DFT results

When NiCu3 in R-3m is calculated with r²SCAN, the mean atomic volume is 11 Å³ per atom.

When CeHg2In3Br6 in C2/m is calculated with r²SCAN+U, the mean atomic volume is 37 Å³ per atom.

When Au3P in Pmmn is calculated with r²SCAN, the mean atomic volume is 18 Å³ per atom.

When Cu2IBr3 in Pm is calculated with r²SCAN+rVV10, the mean atomic volume is 27 Å³ per atom.

When Pd3P2Se6S2 in P-3m1 is calculated with r²SCAN+rVV10, the mean atomic volume is 25 Å³ per atom.

We ran r²SCAN+rVV10 on Na3Ho2ScTe6 in C2/m and found that its mean atomic volume is 30 Å³ per atom.

We ran r²SCAN on ZrVB4 in Pbam and found that its mean atomic volume is 9 Å³ per atom.

When ScRuCu2 in P4/mmm is calculated with r²SCAN, the mean atomic volume is 14 Å³ per atom.

When KTlZnI4 in P21/m is calculated with r²SCAN+rVV10, the mean atomic volume is 39 Å³ per atom.

We ran r²SCAN on Ba3CdTe2O9 in P-3m1 and found that its mean atomic volume is 15 Å³ per atom.

We ran r²SCAN+rVV10 on Ba5Bi2 in C2/c and found that its mean atomic volume is 49 Å³ per atom.

When LaIr6Ge4 in P-6m2 is calculated with r²SCAN, the mean atomic volume is 16 Å³ per atom.

When Gd4N2SeS2 in C2/m is calculated with r²SCAN, the mean atomic volume is 23 Å³ per atom.

We ran r²SCAN+U+rVV10 on NiZrBr6 in P-31m and found that its mean atomic volume is 29 Å³ per atom.

We ran r²SCAN+rVV10 on Sc2Te3 in P-1 and found that its mean atomic volume is 30 Å³ per atom. As measured, Sc2Te3 (Fddd) has a volume of 29.41 Å³/atom (298 K, diffraction).

We ran r²SCAN on Au6InSn in P4/mmm and found that its mean atomic volume is 19 Å³ per atom.

When LiSr2Pt4Si3 in P-4m2 is calculated with r²SCAN, the mean atomic volume is 18 Å³ per atom.

We ran r²SCAN+rVV10 on C11H20AuClN4O in P-1 and found that its mean atomic volume is 9 Å³ per atom.

We ran r²SCAN+rVV10 on K3Sb2Cl9 in P-3m1 and found that its mean atomic volume is 30 Å³ per atom.

When Y3ZnIn2 in P-3m1 is calculated with r²SCAN, the mean atomic volume is 25 Å³ per atom.

When C3H5N2NaO4S in P2_1/c is calculated with r²SCAN+rVV10, the mean atomic volume is 10 Å³ per atom. Experimentally, C3H5N2NaO4S (P21/c) has a volume of 10.52 Å³/atom (298 K, diffraction).

We ran r²SCAN on CoRh3 in P6_3/mmc and found that its mean atomic volume is 13 Å³ per atom.

We ran r²SCAN+rVV10 on Cs4Sn3Br10 in I4/mmm and found that its mean atomic volume is 40 Å³ per atom.

We ran r²SCAN on La2AuZnSi2 in P-6m2 and found that its mean atomic volume is 23 Å³ per atom.

We ran r²SCAN+U on K2Mn(SO4)2·2H2O in P-1 and found that its mean atomic volume is 12 Å³ per atom. As measured, it has a volume of 11.94 Å³/atom (diffraction).

When MgAg2Au3 in Cmmm is calculated with r²SCAN, the mean atomic volume is 17 Å³ per atom.

We ran r²SCAN on FePd6Cu2 in Fmmm and found that its mean atomic volume is 14 Å³ per atom.

We ran r²SCAN on YFe2 in I4_1/amd and found that its mean atomic volume is 17 Å³ per atom.

We ran r²SCAN+rVV10 on Os2NBr8 in P-1 and found that its mean atomic volume is 27 Å³ per atom.

We ran r²SCAN on Fe3Al in Pm-3n and found that its mean atomic volume is 12 Å³ per atom.

When Ti2NbPd9 in P4/mmm is calculated with r²SCAN, the mean atomic volume is 15 Å³ per atom.

When CaLa2Au6 in P6/mmm is calculated with r²SCAN, the mean atomic volume is 24 Å³ per atom.